Simulation summary

| Formula | Space group | System | Method | Remark | Result | measured |
|---|---|---|---|---|---|---|
| Sm₂Ag₂ZnHgGa₄ | C222, no. 21 | - | DFT (PBEsol) | - | net spin moment 1.16 μB/atom | - |
| Zn₄SSe₃ | Cm, no. 8 | - | MACE-MPA-0 (machine-learned potential) | - | atomic volume 22.9 Å³/atom | - |
| CuC₂N₃ | Cmcm, no. 63 | +2% biaxial strain in the (001) plane | HSE06+D3 | - | lattice parameter a 3.649 angstrom; b-axis length 6.344 angstrom; mass density 2.389 g/cm^3; mean nearest-neighbour distance 1.290 angstrom; shortest N–X distance (X in the first shell) 1.163 angstrom; maximum distance from N to its first-shell neighbors 1.280 angstrom | CuC2N3 (Cmcm): a = 3.563, b = 6.111, c = 15.259 Å (293 K, powder X-ray diffraction, on the paper's own axes) |
| SrAu₂O₄ | I4₁/a, no. 88 | - | DFT (PBEsol) | - | lowest optical phonon frequency at Γ (imaginary shown as negative) 102.1 cm⁻¹; directionally averaged lattice thermal conductivity κL at 300 K 12.99 W/(m K); κ_lat ⊥ c at 300 K 11.97 W/(m K); c-axis lattice thermal conductivity at 300 K 15.03 W/(m K); isotropic average of the lattice thermal conductivity tensor at 300 K in the absence of isotopic disorder 13.01 W/(m K) | - |
| CsKMnF₂Cl₄ | I4̄m2, no. 119 | - | HSE06 hybrid DFT | - | net spin moment 0.33 μB/atom | - |
| NbRuCuAl | F4̄3m, no. 216 | - | r2SCAN meta-GGA | - | K0 202 GPa | - |
| Nb₃CN₂ | Amm2, no. 38 | - | DFT (PBEsol) | without LO-TO splitting | top zone-centre optical mode 725 cm⁻¹ | - |
| SrLi2SiTe4 | I-42m | +1.6% biaxial strain in the (001) plane | PBEsol+D3(BJ) | - | atomic volume 27.6 Å³/atom | - |
| NbRuSi | P4/nmm, no. 129 | - | r2SCAN meta-GGA | - | calculated Eg 0.00 eV | NbRuSi (TiFeSi type, oI36, Ima2): band gap = 0 eV (a metal, no gap) |
| PbZnTe₂ | P3m1, no. 156 | - | HSE06 hybrid DFT | doubtful: it includes the strain energy of another functional's geometry | formation enthalpy -0.34 eV/atom | - |
| WAlO₄ | C2/m, no. 12 | - | DFT (PBEsol) | - | Debye temperature from elastic constants 667.0 K | - |
| KIrSe2 | R-3m | - | BLYP | without LO-TO splitting | top zone-centre optical mode 198 cm⁻¹ | - |
| NaAgCdGeSe₄ | I4̄, no. 82 | +1% uniaxial strain along [100] | r2SCAN meta-GGA | without LO-TO splitting | top zone-centre optical mode 274 cm⁻¹ | - |
| Mo₃Ni | Pm3̄n, no. 223 | - | EAM (force field) | - | lowest optical phonon frequency at Γ (imaginary shown as negative) 142.5 cm⁻¹ | - |
| CrRu₂In | R3̄m, no. 166 | - | SevenNet-l3i5 (machine-learned potential) | not the ground state | K0 197 GPa | - |
| BaMgS₂ | Cmcm, no. 63 | - | HSE06 hybrid DFT | without LO-TO splitting | top zone-centre optical mode 408 cm⁻¹ | - |